Calculated properties

formula, symmetry, case, functional, result, measured
L10 PdFe, -, in the ferromagnetic phase, PBEsol, mean density of states in a window of roughly ±0.4 eV centred on EF 0.744 states/eV per atom; spin polarization near EF -58.38 %; largest local magnetic moment (spin contribution) 2.869 μB, "PdFe (P4/mmm): ordered moment 3.01 μB (for Fe, extrapolated from room temperature to 0 K, by neutron diffraction)"
corundum-type Mg4Ta2O9, P-3c1, -, PBEsol, ΔEf -2.93 eV/atom, -
MnFe2CoNi8, Pmm2, +0.8% biaxial strain in the (010) plane, PBE, total magnetic moment per atom 1.30 μ_B/atom, -
Cr1 Ge2 O7 Sr1, Cmcm, -, r2SCAN, largest local magnetic moment (spin contribution) 2.040 μB, -
Br2 K1 Tl1, P-3m1, -, GW (G₀W₀@LDA), calculated electronic band gap 4.94 eV, -
Hf3GeO8, C2/m, -, vdW-DF2, CBM effective mass 0.48 m_e, -
Al5 Cu1 Mo1 W1, P4/mmm, -, PBE, ΔEf -0.21 eV/atom, -
Ba1 Pb2 Se7 Zr1, Imma, pressure: 1.5 GPa, SevenNet-l3i5 (machine-learned potential), cell volume per atom 30.7 A^3/atom, -
Co3 Li4 O8 Ta1, R-3m, under uniaxial strain of -3% in the [0001] direction, PBEsol, cell volume per atom 8.8 A^3/atom, -
Hf3ZrC4, Cmmm, -1.5% uniaxial strain along [100], rev-vdW-DF2, mean density of states in a window of roughly ±0.2 eV centred on EF 0.135 states/eV per atom, -
ordered Ga0.8Al0.2As, Cm, under uniaxial strain of -1% in the [010] direction, PW91, hole effective mass mh* harmonically averaged over directions 0.075 m_e, -
wurtzite gallium nitride, -, under uniaxial strain of -1% in the [11-20] direction, HSE06@PBE, calculated electronic band gap 2.91 eV, unstrained GaN (P63mc): band gap 3.39 eV (300 K)
Al1 Na1 Te2, I4/mcm, "biaxial ε∥ = -1%, (001) plane", PET-OMAD-S (machine-learned potential), cell volume per atom 27.6 A^3/atom, -
Pb3ZrTi2O9, Cmm2, at 7.5 GPa, PET-OMAD-S (machine-learned potential), cell volume per atom 12.4 A^3/atom, -
Ge2Si, P3m1, -, PBE, cell volume per atom 22.6 A^3/atom, -
B1 C1 Si4 Ti12, P-62m, -, PBE, mean density of states in a window of roughly ±0.4 eV centred on EF 0.618 states/eV per atom, -
VTaNbC3, P3m1, -, PBE, calculated electronic band gap 0.00 eV, -
wurtzite Si0.5Ge0.5, -, "biaxial ε∥ = -2.4%, (0001) plane", PBE, lowest zone-centre optic mode frequency (negative when imaginary) 69.99 cm-1, -
silver gallium oxide (AgGaO2), P4/mmm, -, PBE+D3(BJ), mean magnitude of the group velocity on the Fermi surface 1.985 10⁵ m/s; shear modulus (VRH average) 23.90 GPa; VRH Young's modulus 66.90 GPa; elastic tensor component C11 267.3 GPa; elastic tensor component C12 164.6 GPa; elastic tensor component C13 51.74 GPa, -
ordered W0.25Mo0.75Te2, Imm2, pressure: 6 GPa, LDA, calculated electronic band gap 0.43 eV, -
WMoSe4, -, "sheet, +1% biaxial strain in its plane", PW91, calculated electronic band gap 1.38 eV, -
ordered GaTe0.5Se0.5, -, "isolated sheet, both in-plane lattice constants changed by +2%", MACE-MPA-0 (machine-learned potential), E_strained − E_unstrained 5.391 meV/atom; average in-plane stress (tensile positive) 1.211 N/m, -
Ge1 N4 Si1 Sn1, Cm, -, PBE0@PBE, calculated Eg (direct) 3.017 eV, -
Ni3 Pd1, Fm-3m, pressure: 3 GPa, PBEsol, cell volume per atom 11.5 A^3/atom, -
C6 Hf1 Nb1 Ta3 Zr1, Cm, under uniaxial strain of +1.5% in the [001] direction, r2SCAN+rVV10, calculated electronic band gap 0.00 eV, -
Fe3 Ni2, P4/mmm, -, PBE, cell volume per atom 11.4 A^3/atom, -
Au1 Cl6 K2 Sb1, Fm-3m, -, LAK, hole effective mass mh* harmonically averaged over directions 0.302 m_e, -
ordered WS1.25Se0.75, Pm, "(001) in-plane biaxial strain of +3%, no out-of-plane cell relaxation", PET-OMat-S+D3(BJ) (machine-learned potential), E_strained − E_unstrained 25.41 meV/atom; half-trace of the in-plane stress tensor (compression negative) 6.934 GPa, -
Hf1 O6 Sr2 Ti1, P4/mmm, under uniaxial strain of -1% in the [100] direction, r2SCAN, cell volume per atom 12.8 A^3/atom, -
lithium metasilicate (Li2SiO3), Cmc2_1, -, PBE, lattice parameter a 9.447 Å; lattice constant b 5.433 Å; lattice parameter c 4.731 Å; density ρ 2.461 g/cc; mean nearest-neighbor separation 1.736 Å, "a = 9.394, b = 5.404, c = 4.649 Å (298 K, diffraction, on the paper's own axes), density 2.52 g/cm³ (298 K)"
Ti1 W3, P2/m, under uniaxial strain of +0.75% in the [001] direction, LDA, lattice parameter a 2.721 Å; lattice constant b 4.386 Å; lattice parameter c 5.191 Å; density ρ 16.34 g/cc; mean nearest-neighbor separation 2.687 Å; shortest Ti–neighbor distance in the first coordination shell 2.699 Å, -
ZrAs2, Pnma, -, PBEsol, density ρ 7.150 g/cc; mean nearest-neighbor separation 2.711 Å; lattice parameter a 6.769 Å; lattice constant b 3.668 Å; lattice parameter c 9.020 Å; average first-shell bond length around the As site 2.790 Å, "a = 6.801, b = 3.689, c = 9.027 Å (diffraction, on the paper's own axes)"